Calculated properties

According to PBE, ordered CoPdSi0.5Ge0.5 (space group No. 187) (at p = 4 GPa) has a V/N of 12.7 A^3/atom. According to PBE+D3(BJ), BiSb3Se3Te3 (space group No. 160) ([100] axis strained by +1.6%, remaining dimensions unchanged) has a computed minimum direct energy gap of 0.193 eV. According to CHGNet 0.3.0 (machine-learned potential), Co3Nb (space group No. 221) (fixed NbRu3 cell) has a Hill shear modulus of 18.97 GPa, a Young's modulus (Voigt–Reuss–Hill average) of 52.01 GPa, an elastic tensor component C11 of 78.70 GPa, an elastic tensor component C12 of 61.30 GPa, an elastic tensor component C44 of 31.75 GPa and a Poisson's ratio (Hill) of 0.371. At the PBE level, GaPO4 (space group C2221) shows a unit cell dimension a of 7.100 Å, a b of 7.132 Å, a c-axis length of 7.040 Å, a theoretical density of 3.069 g cm⁻³, a mean nearest-neighbour (NN) spacing of 1.598 Å and a d_min(Ga–any atom) of 1.842 Å. Experimentally, it has a = 6.988, b = 6.962, c = 6.877 Å (powder, diffraction, on the paper's own axes) and a density of 3.26 g/cm³ (orthorhombic (pseudotetragonal), metastable modification, X-ray density). At the PBE+U level, Tl2Cr3TaO8 (space group R-3m) shows a V/N of 14.0 A^3/atom. According to MACE-MPA-0 (machine-learned potential), ordered YSc0.5Ga0.5N2 (space group No. 160) has a V/N of 12.6 A^3/atom. According to MACE-MPA-0 (machine-learned potential), PdPtSi2 (space group No. 26) (uniaxial strain ε = +1.5% along [010]) has a V/N of 15.0 A^3/atom. At the PBEsol level, CsCl-type InTe shows a ⟨vF⟩ of 8.050 10⁵ m/s. At the vdW-DF-C09 level, ZnS (space group No. 186) shows an electron band mass of 0.17 m0. As measured, ZnS (phase not stated) has an electron mass of 0.28 m_e (300 K). According to PET-OMat-S (machine-learned potential), Ga2AlP2Sb (space group P3m1) has a V/N of 23.6 A^3/atom. According to r2SCAN, Ti2LaS4I (space group No. 123) (fixed YTi2S4I cell) has an average DOS within approximately ±0.2 eV of the Fermi level of 0.476 states/eV per atom. At the PET-OMat-S (machine-learned potential) level, ordered HfVGe0.5Si0.5 (space group No. 99) shows a wavenumber of the lowest-lying optical phonon at the Brillouin zone centre (negative if imaginary) of 102.9 cm^-1. At the MACE-MPA-0 (machine-learned potential) level, CoFe7 (space group No. 10) (uniaxial strain ε = -1% along [010]) shows an energy difference ΔE with respect to the unstrained lattice of 0.990 meV per atom and a uniaxial stress (+ tensile, − compressive) of -2.659 GPa. At the PBE+D3(BJ) level, Ti3LiSe6 (space group No. 164) (fixed LiTi3S6 cell) shows a mean nearest-neighbour (NN) spacing of 2.475 Å and a mean first-shell distance at the Se site of 2.485 Å. At the PBE level, GaScYN3 (space group No. 156) shows a computed minimum direct energy gap of 1.847 eV. At the PBEsol level, ordered Mg2Sn0.5Si0.5O4 (space group No. 216) shows an electron band mass of 0.33 m0. At the WC level, Co2ZrSi2 (space group I4/mmm) (-0.75% uniaxial strain along [110]) shows a computed band gap Eg of 0.00 eV. According to RPBE, ordered Sn0.75Si0.25O2 (space group No. 71) has a computed minimum direct energy gap of 1.584 eV. At the PBE level, a two-dimensional crystal of SbInSe2Te (fixed SbGaSe2Te cell) (remark: doubtful) shows an ionization energy of 4.29 eV. According to rSCAN, BaSrZr2O6 (space group P4/mmm) has a computed band gap Eg of 3.86 eV. According to r2SCAN, ordered Cs0.5Li1.5S (space group No. 164) (remark: doubtful) has a c-axis length of 6.369 Å. At the PBEsol level, YSm (space group No. 123) shows a V/N of 31.9 A^3/atom. At the PBEsol level, ZnLi2 (space group No. 191) shows an average DOS within approximately ±0.2 eV of the Fermi level of 0.385 states/eV per atom, a ⟨vF⟩ of 8.282 10⁵ m/s, a Hill shear modulus of 19.72 GPa, a Young's modulus (Voigt–Reuss–Hill average) of 49.41 GPa, an elastic tensor component C11 of 64.93 GPa and an elastic tensor component C12 of 16.98 GPa. At the PBE+D3(BJ) level, cubic perovskite CsHgF3 (space group Pm-3m) (+2% biaxial strain in the (001) plane) shows a V/N of 19.8 A^3/atom. As measured, unstrained CsHgF3 (Pm-3m) has a volume of 19.09 Å³/atom (diffraction). At the LDA level, ordered Sc0.5In0.5N (space group No. 123) shows a hole effective mass mh* harmonically averaged over directions of 0.509 m0, a Hill shear modulus of 126.9 GPa, a Young's modulus (Voigt–Reuss–Hill average) of 316.5 GPa, an elastic tensor component C11 of 403.5 GPa and an elastic tensor component C12 of 96.88 GPa. At the PBEsol level, Sr4PtO6 (space group R-3c) (+2% uniaxial strain along [1-100], other dimensions held) shows an energy difference ΔE with respect to the unstrained lattice of 2.533 meV per atom and a uniaxial stress (+ tensile, − compressive) of 3.016 GPa. At the r2SCAN level, ordered TaW0.5Mo0.5C2 (space group No. 38) ((010)-plane biaxial strain: +3%) (remark: doubtful) shows an energy difference ΔE with respect to the unstrained lattice of 42.78 meV per atom. At the HSE06@PBE level, ZrSiC2 (space group No. 160) shows a computed band gap Eg of 1.77 eV. According to PBEsol, SnCuBaSe4 (space group No. 107) has a V/N of 26.8 A^3/atom. At the PBEsol level, ordered Sn1.5GeSi0.5N4 (space group No. 12) (uniaxial strain ε = -1% along [001]) shows an energy difference ΔE with respect to the unstrained lattice of 1.209 meV per atom and a uniaxial stress (+ tensile, − compressive) of -3.338 GPa. According to r2SCAN, NiCo2Ir (space group No. 11) (remark: doubtful: it includes the strain energy of another functional's geometry) has an E_f of 0.02 eV per atom. According to rev-vdW-DF2, ScGe2SbTe5 (space group No. 156) has a V/N of 29.2 A^3/atom.